Computed values

Cu2PS5 (space group #1)
functional: r²SCAN+rVV10
band gap pressure coefficient: -39.3 meV/GPa
calculated volumetric deformation potential of the energy gap: 1.11 eV
calculated volume deformation potential of the minimum direct band gap: 0.29 eV
d ln M/d ln V: 0.57
inverse volume compressibility: 28.3 GPa

CoFeCrO4 (space group P4122)
functional: r²SCAN+U
band gap pressure coefficient: -12.7 meV/GPa
calculated volumetric deformation potential of the energy gap: 2.41 eV
calculated volume deformation potential of the minimum direct band gap: 1.32 eV
d ln M/d ln V: 0.17
inverse volume compressibility: 190 GPa

NbH10C4OS2Cl3 (space group #1)
functional: r²SCAN+rVV10
band gap pressure coefficient: -55.6 meV/GPa
calculated volumetric deformation potential of the energy gap: 0.64 eV
calculated volume deformation potential of the minimum direct band gap: 0.46 eV
inverse volume compressibility: 11.5 GPa

PbO (space group Pnma)
functional: r²SCAN+rVV10
band gap pressure coefficient: -67.3 meV/GPa
calculated volumetric deformation potential of the energy gap: 1.68 eV
calculated volume deformation potential of the minimum direct band gap: 3.02 eV
inverse volume compressibility: 25.0 GPa
expt.: PbO (massicot, Pbcm): bulk modulus = 23 GPa (isothermal)

NiZnSrF6 (space group #163)
functional: r²SCAN+U
band gap pressure coefficient: 29.0 meV/GPa
calculated volumetric deformation potential of the energy gap: -2.20 eV
d ln M/d ln V: -0.01
inverse volume compressibility: 75.8 GPa

KSbO3 (space group #148)
functional: DFT (r2SCAN)
band gap pressure coefficient: 71.1 meV/GPa
calculated volumetric deformation potential of the energy gap: -5.00 eV
calculated volume deformation potential of the minimum direct band gap: -5.29 eV
inverse volume compressibility: 70.3 GPa

CuH2C10O4F12 (space group #2)
functional: r²SCAN+rVV10
band gap pressure coefficient: 1.2 meV/GPa
calculated volumetric deformation potential of the energy gap: -0.01 eV
calculated volume deformation potential of the minimum direct band gap: 0.47 eV
inverse volume compressibility: 12.0 GPa

rocksalt ZnO
functional: DFT (r2SCAN)
band gap pressure coefficient: 25.5 meV/GPa
calculated volumetric deformation potential of the energy gap: -4.92 eV
calculated volume deformation potential of the minimum direct band gap: -8.97 eV
inverse volume compressibility: 193 GPa
expt.: bulk modulus = 202.5 GPa (powder, 300 K, high-pressure X-ray diffraction); ZnO (P63mc): pressure slope of the gap = 23.5 meV/GPa

sulvanite NbCu3Te4
functional: r²SCAN+rVV10
band gap pressure coefficient: -32.7 meV/GPa
calculated volumetric deformation potential of the energy gap: 1.25 eV
calculated volume deformation potential of the minimum direct band gap: 0.38 eV
inverse volume compressibility: 38.2 GPa

C10H10N2O3 (space group P-1)
functional: r²SCAN+rVV10
band gap pressure coefficient: -113 meV/GPa
calculated volumetric deformation potential of the energy gap: 1.99 eV
calculated volume deformation potential of the minimum direct band gap: 1.74 eV
inverse volume compressibility: 17.7 GPa

MnPS3 (space group #148)
functional: r²SCAN+rVV10
band gap pressure coefficient: -68.0 meV/GPa
calculated volumetric deformation potential of the energy gap: 1.73 eV
calculated volume deformation potential of the minimum direct band gap: 1.46 eV
d ln M/d ln V: 0.08
inverse volume compressibility: 25.4 GPa

AuSeO3 (space group #2)
functional: r²SCAN+rVV10
band gap pressure coefficient: -31.9 meV/GPa
calculated volumetric deformation potential of the energy gap: 0.85 eV
calculated volume deformation potential of the minimum direct band gap: 0.87 eV
inverse volume compressibility: 26.8 GPa

LaMn3Sc4O12 (space group Im-3)
functional: r²SCAN+U
band gap pressure coefficient: 19.3 meV/GPa
calculated volumetric deformation potential of the energy gap: -3.64 eV
calculated volume deformation potential of the minimum direct band gap: -3.64 eV
d ln M/d ln V: 0.28
inverse volume compressibility: 189 GPa

SrBiO3 (space group R-3)
functional: DFT (r2SCAN)
band gap pressure coefficient: 10.3 meV/GPa
calculated volumetric deformation potential of the energy gap: -1.15 eV
calculated volume deformation potential of the minimum direct band gap: -2.13 eV
inverse volume compressibility: 111 GPa

monoclinic WO2 (space group P21/c)
functional: r²SCAN+U
band gap pressure coefficient: -4.5 meV/GPa
calculated volumetric deformation potential of the energy gap: 1.04 eV
calculated volume deformation potential of the minimum direct band gap: 0.86 eV
d ln M/d ln V: 4.15
inverse volume compressibility: 231 GPa

CaLiBO3 (space group #61)
functional: DFT (r2SCAN)
band gap pressure coefficient: 78.8 meV/GPa
calculated volumetric deformation potential of the energy gap: -7.11 eV
calculated volume deformation potential of the minimum direct band gap: -7.11 eV
inverse volume compressibility: 90.2 GPa

W2Te3Se (space group #187)
functional: r²SCAN+rVV10
band gap pressure coefficient: 29.0 meV/GPa
calculated volumetric deformation potential of the energy gap: -1.02 eV
calculated volume deformation potential of the minimum direct band gap: -1.02 eV
inverse volume compressibility: 35.3 GPa

PtS (space group #84)
functional: DFT (r2SCAN)
band gap pressure coefficient: 9.4 meV/GPa
calculated volumetric deformation potential of the energy gap: -1.49 eV
calculated volume deformation potential of the minimum direct band gap: -1.72 eV
inverse volume compressibility: 159 GPa

CsTmP4O12·6H2O (space group #15)
functional: DFT (r2SCAN)
remark: 4f levels left out
band gap pressure coefficient: 119 meV/GPa
calculated volumetric deformation potential of the energy gap: -3.47 eV
calculated volume deformation potential of the minimum direct band gap: -3.69 eV
inverse volume compressibility: 29.2 GPa

Al2ZnGeN4 (space group #121)
functional: DFT (r2SCAN)
band gap pressure coefficient: 36.6 meV/GPa
calculated volumetric deformation potential of the energy gap: -7.33 eV
calculated volume deformation potential of the minimum direct band gap: -7.33 eV
inverse volume compressibility: 200 GPa

Na2SnTeO6 (space group P21/c)
functional: DFT (r2SCAN)
band gap pressure coefficient: 70.8 meV/GPa
calculated volumetric deformation potential of the energy gap: -10.0 eV
calculated volume deformation potential of the minimum direct band gap: -10.0 eV
inverse volume compressibility: 142 GPa

ZrMnMgS4 (space group #74)
functional: DFT (r2SCAN)
band gap pressure coefficient: -48.3 meV/GPa
calculated volumetric deformation potential of the energy gap: 3.36 eV
calculated volume deformation potential of the minimum direct band gap: 3.36 eV
d ln M/d ln V: 0.16
inverse volume compressibility: 69.7 GPa

MnAs2Te4 (space group C2/m)
functional: r²SCAN+rVV10
band gap pressure coefficient: -28.3 meV/GPa
calculated volumetric deformation potential of the energy gap: 0.77 eV
calculated volume deformation potential of the minimum direct band gap: -1.29 eV
d ln M/d ln V: 0.03
inverse volume compressibility: 27.2 GPa

Sr3P4 (space group #43)
functional: r²SCAN+rVV10
band gap pressure coefficient: -16.3 meV/GPa
calculated volumetric deformation potential of the energy gap: 0.78 eV
calculated volume deformation potential of the minimum direct band gap: -0.01 eV
inverse volume compressibility: 47.9 GPa

BaB2Te2S6 (space group #2)
functional: r²SCAN+rVV10
band gap pressure coefficient: -263 meV/GPa
calculated volumetric deformation potential of the energy gap: 4.72 eV
calculated volume deformation potential of the minimum direct band gap: 3.93 eV
inverse volume compressibility: 17.9 GPa

Pd2CsCl5 (space group #62)
functional: r²SCAN+rVV10
band gap pressure coefficient: -45.6 meV/GPa
calculated volumetric deformation potential of the energy gap: 0.79 eV
calculated volume deformation potential of the minimum direct band gap: 0.67 eV
inverse volume compressibility: 17.3 GPa

ZrPbO4 (space group #109)
functional: DFT (r2SCAN)
band gap pressure coefficient: 44.2 meV/GPa
calculated volumetric deformation potential of the energy gap: -7.72 eV
calculated volume deformation potential of the minimum direct band gap: -7.72 eV
inverse volume compressibility: 175 GPa

AlGaBaSe4 (space group #125)
functional: r²SCAN+rVV10
band gap pressure coefficient: -0.3 meV/GPa
calculated volumetric deformation potential of the energy gap: 0.01 eV
calculated volume deformation potential of the minimum direct band gap: -0.65 eV
inverse volume compressibility: 31.9 GPa

Pb2(CO3)F2 (space group Pbcn)
functional: DFT (r2SCAN)
band gap pressure coefficient: 3.3 meV/GPa
calculated volumetric deformation potential of the energy gap: -0.18 eV
calculated volume deformation potential of the minimum direct band gap: -1.02 eV
inverse volume compressibility: 53.6 GPa

Ag2CaSe2 (space group #164)
functional: DFT (r2SCAN)
band gap pressure coefficient: 28.6 meV/GPa
calculated volumetric deformation potential of the energy gap: -1.63 eV
calculated volume deformation potential of the minimum direct band gap: -1.34 eV
inverse volume compressibility: 57.1 GPa

hexagonal CdSe
functional: r²SCAN+rVV10
band gap pressure coefficient: 43.1 meV/GPa
calculated volumetric deformation potential of the energy gap: -2.33 eV
calculated volume deformation potential of the minimum direct band gap: -2.33 eV
inverse volume compressibility: 53.9 GPa
expt.: pressure slope of the gap = 50 meV/GPa (direct), bulk modulus = 53 GPa (wurtzite)

GaPTeSe3 (space group #1)
functional: r²SCAN+rVV10
band gap pressure coefficient: -151 meV/GPa
calculated volumetric deformation potential of the energy gap: 3.33 eV
calculated volume deformation potential of the minimum direct band gap: 0.64 eV
inverse volume compressibility: 22.1 GPa